Computed values

formula & space group & method & result & observed \\
\hline
tetragonal LaCuO & #129 & HISS & lowest Γ-point phonon frequency excluding acoustic modes (imaginary reported as negative) -26.25 cm⁻¹ & - \\
AlB2-type ScB₂ & - & r²SCAN & resistivity ρ at 300 K 9 micro-ohm cm & resistivity = 15 μΩ cm (295 K) \\